Calculated properties

tetragonal MgO (space group P4$_{2}$/mnm) | PBE+D4 | volume 12.8 Å³/atom; vs experiment: MgO (Fm-3m): volume = 9.33 Å³/atom (298 K, diffraction)
kochkarite (Bi$_{4}$PbTe$_{7}$) (space group P-3m1), -0.75% biaxial strain in the (0001) plane | PBE+D3(BJ) | volume 33.2 Å³/atom